| crystal | symmetry | system | lab value | theory | remark | result |
|---|---|---|---|---|---|---|
| CdPbO2 | P4mm | - | - | rev-vdW-DF2 | doubtful | hole eff. mass (directional harmonic avg.) 0.689 m_0 |
| beta-TaNO | P21/c | +2% uniaxial strain along [100] | unstrained TaNO (P21/c): smallest direct gap 2.67 eV (powder, optical) | HSE06@PBE | - | theoretical minimum direct energy gap 3.585 eV |
| Cu₂CdTiS₄ | I-42m, no. 121 | -1.5% equibiaxial strain in (110) | - | PET-MAD-S 1.6 (machine-learned potential) | - | frequency of the lowest Γ-point optical mode (negative values denote imaginary frequencies) 56.18 1/cm |
| Ta2NbSi6 | C222 | -1% biaxial strain in the (001) plane | - | r2SCAN meta-GGA | - | lattice parameter a 4.738 Å; b-axis lattice constant 8.206 Å; lattice parameter c 6.585 Å; theoretical density 8.085 g/cm³; mean distance to the closest neighbouring atom 2.568 Å; minimum first-shell distance around Si 2.552 Å |
| CdZnS₂ | P3m1, no. 156 | - | - | PET-OMat-S (machine-learned potential) | - | elastic stiffness constant C44 20.75 GPa |
| Ge₄N₄OS | Cm, no. 8 | - | - | SevenNet-0 (machine-learned potential) | - | average volume per atom 15.0 Å3/atom |
| Ta₃VO₁₀ | Pm, no. 6 | under an applied pressure of 2 GPa | - | GGA-PBEsol | - | hole eff. mass (directional harmonic avg.) 1.853 m_0 |
| VFeSb | F-43m | - | - | DFT-LDA | - | ν (Hill average) 0.335; aggregate compressional wave velocity VP 6.112 km s⁻¹; isotropic aggregate VS 3.044 km s⁻¹; θD^el 408.7 K |
| Sc₃InGa₂N₆ | Cm, no. 8 | ε_biax = +1.5% in the (001) plane, all other strains zero | - | GGA-PBEsol | - | mean distance to the closest neighbouring atom 2.170 Å; minimum first-shell distance around Ga 2.112 Å; longest Ga bond length in the first coordination shell 2.227 Å |
| TaNb₃N₄ | Imm2, no. 44 | - | - | GGA-PBEsol | - | average volume per atom 10.6 Å3/atom |
| cubic Na3SbSe4 | I-43m | +1.2% biaxial strain in the (001) plane | - | GGA-PBE | - | theoretical band-gap energy 0.97 eV |
| AlInNSb | Pmm2, no. 25 | - | - | GGA-PBEsol | - | theoretical density 5.644 g/cm³; mean distance to the closest neighbouring atom 2.185 Å; lattice parameter a 3.260 Å; b-axis lattice constant 4.284 Å; lattice parameter c 5.847 Å; mean distance d_avg of the 4 nearest atoms from the N site 2.090 Å |
| LaTaO₄ | C2/c, no. 15 | fixed YTaO₄ cell | - | PET-OMAD-S (machine-learned potential) | - | K0 175 GPa |
| alpha-Si3N4 | P31c | - | optical gap 5.6 eV (powder, diffuse reflectance edge) | GGA-PBE | - | theoretical minimum direct energy gap 4.723 eV |
| Ga₂BP₃ | Imm2, no. 44 | under an applied pressure of 20 GPa | - | WC | - | theoretical band-gap energy 0.44 eV |
| Na₂Ti₂Sb₂O | I4/mmm, no. 139 | -1.2% equibiaxial strain in (001) | - | GGA-PBE | - | out-of-plane strain ε⊥ for the (001) orientation 1.312 % |
| orthorhombic SiS2 | Ibam | - | - | PBE+D3(BJ) | - | modulus of rigidity (Hill average) 7.55 GPa; Young's modulus E in the Hill approximation 19.71 GPa; ν (Hill average) 0.305 |
| LaBiFe₂O₆ | R32, no. 155 | under an applied pressure of 5 GPa | - | GGA-PBEsol | - | lattice parameter a 5.409 Å; lattice parameter c 12.87 Å; theoretical density 8.485 g/cm³; mean distance to the closest neighbouring atom 2.013 Å; minimum first-shell distance around Fe 1.912 Å; longest Fe bond length in the first coordination shell 1.929 Å |
| BaCuPbO₄ | I4mm, no. 107 | +1.5% equibiaxial strain in (100) | - | DFT-LDA | - | density of states within about 0.2 eV of the Fermi energy 0.419 states/eV per atom |
| W₃MoTe₈ | P-6m2, no. 187 | ε_biax = +3% in the (0001) plane, all other strains zero | - | rev-vdW-DF2 | - | hole eff. mass (directional harmonic avg.) 1.184 m_0; energy relative to the unstrained structure 21.01 meV/atom; average in-plane stress (tensile positive) 4.218 GPa |
| Rb2Mg2SbBi | P4mm | -1% uniaxial strain along [001] | - | GGA-PBE | - | frequency of the lowest Γ-point optical mode (negative values denote imaginary frequencies) 55.55 1/cm |
| LiZn | Cmmm, no. 65 | - | - | GGA-PBEsol | - | density of states within about 0.4 eV of the Fermi energy 0.316 states/eV per atom; total-energy difference E − E(ordered Fd-3m) 70.47 meV/atom |
| PbTiO₂S | P4mm, no. 99 | under an applied pressure of 10 GPa | - | GW (G₀W₀@PBE) | - | theoretical band-gap energy 1.74 eV |
| TiCoCl₆ | R3, no. 146 | - | - | r2SCAN+rVV10 | - | magnetic moment 0.38 μB per atom |
| Cd₂SeTe | R3m, no. 160 | - | - | GGA-PBE | - | average volume per atom 32.7 Å3/atom |
| Cs2PtI6 | Fm-3m | +2.4% biaxial strain in the (111) plane | unstrained Cs2PtI6 (Fm-3m): a = 11.37 Å (powder) | r2SCAN meta-GGA | - | lattice parameter a 11.71 Å; theoretical density 5.067 g/cm³; mean distance to the closest neighbouring atom 3.009 Å; minimum first-shell distance around Cs 4.079 Å; longest Cs bond length in the first coordination shell 4.193 Å; out-of-plane strain ε⊥ for the (111) orientation -1.258 % |
| TiSSe | P-6m2, no. 187 | P-6m2 configuration, 50% heteroatomic pairs | - | GFN1-xTB (tight binding) | doubtful: it relaxed to a cell whose proportions differ from the given one's by over 8% | density of states within about 0.4 eV of the Fermi energy 0.853 states/eV per atom; E − E(P-6m2 order, 0% unlike pairs) -4.253 meV/atom |
| RuO₂ | P4₂/mnm, no. 136 | under an applied pressure of 9 GPa | RuO2 (tetragonal, P42/mnm) at ambient pressure: a = 4.51, c = 3.11 Å, density 6.97 g/cm³ (relative density) | GGA-PBEsol | - | lattice parameter a 4.410 Å; lattice parameter c 3.079 Å; theoretical density 7.380 g/cm³; mean distance to the closest neighbouring atom 1.910 Å; minimum first-shell distance around Ru 1.910 Å; longest Ru bond length in the first coordination shell 1.957 Å |
| zinc-blende AlP | - | ε_biax = +1.6% in the (001) plane, all other strains zero | - | PBEsol+D3(BJ) | - | frequency of the lowest Γ-point optical mode (negative values denote imaginary frequencies) 428.3 1/cm |
| TiMn₃O₆ | R3, no. 146 | - | - | GGA-PBE | - | average volume per atom 10.5 Å3/atom |
| YZrFe₂Co₂ | Imm2, no. 44 | - | - | MACE-MPA-0 (machine-learned potential) | - | frequency of the lowest Γ-point optical mode (negative values denote imaginary frequencies) 115.6 1/cm |
| PbSnO₂ | Cmc2₁, no. 36 | under an applied pressure of 3 GPa | - | rVV10 | - | average volume per atom 17.6 Å3/atom |